When Cl substituting for S (site 1 of 4) in W3SnS4Se4 [Pm] (1 in 8) is calculated with PET-OMAD-S (machine-learned potential) (remark: doubtful: it includes the strain energy of another functional's geometry), the energy of substitution is 1.00 eV.

We ran HSE06 on the (100) surface of Sr3SiO [Pnma] (10.6 Å film) and found that its mean distance to the closest neighbouring atom is 2.631 Å, its slab thickness d between the centres of the outermost atoms is 9.687 Å and its minimum nearest-neighbour distance is 2.432 Å.

We ran HSE06 on the CFeGe$_2$MnSc$_2$(010) surface [Cm] (3.7 Å thick) (remark: doubtful) and found that its work function φ is 4.13 eV.

We ran rev-vdW-DF2 on a sheet of BiIn3Sb2Te9 [Cm] (1 layer) and found that its calculated bandgap energy is 0.30 eV.

When Ge$_2$Si$_3$ [I-4m2] is calculated with HSE06, the calculated width of the largest electronic gap close to E$_F$ is 1.016 eV and the calculated energy gap between occupied and unoccupied states is 1.016 eV.

We ran PET-OMat-S (machine-learned potential) on Al$_5$CoIr$_4$ [P4/mmm] and found that its E$_f$ is -0.89 eV/atom.

When HfIn$_2$N$_4$Zr [Imma] is calculated with PBEsol, the density of electronic states g(E) within roughly 0.4 eV on either side of the Fermi level is 0.194 states/eV per atom and the ΔE$_{mix}$ vs. P4/nmm HfInN$_2$ and P4/nmm ZrInN$_2$ is -1.239 meV atom⁻¹.

When the AgAlSr$_2$(010) surface [P2$_1$/m] (11.6 Å thick) is calculated with PBEsol, the work function φ is 2.84 eV.

When AsAu$_3$KNa$_2$P [R3m] is calculated with SG4, the E$_f$ is -0.37 eV/atom.

When the (010) surface of KNaC2 [Pnma] (8.2 Å film) is calculated with r2SCAN, the IP is 4.88 eV.

When a slab model of the (010) surface of FePRe (thickness of about 8 Å, with substitution of the outermost Fe by Cr) is calculated with HSE06 (remark: doubtful), the work function φ is 4.26 eV.

We ran PBEsol on CoCu$_2$In$_2$ [Fmmm] and found that its mean atomic volume is 15.8 A^3/atom.

We ran HSE06 on GaMo$_4$Se$_8$ [I-4m2] and found that its maximum spin magnetic moment on a single atom is 0.249 μ_B.

We ran PBEsol on the cubic cesium sodium iron chloride(110) surface (10.9 Å thick) (remark: doubtful: the gap is so narrow that the bands may be crossed or inverted) and found that its calculated bandgap energy is 0.14 eV. Measurements on Cs2NaFeCl6 (Fm-3m) find an optical gap of 2.1 eV (roughly, at room temperature, by optical absorption and photoluminescence, on a single crystal).

When CoNiPt$_2$Zr$_4$ [Pm] is calculated with PBEsol, the E$_f$ is -0.75 eV/atom.

We ran LDA on Ni$_3$V$_4$ [P6/mmm] (remark: doubtful: it includes the strain energy of another functional's geometry) and found that its E$_f$ is -0.19 eV/atom.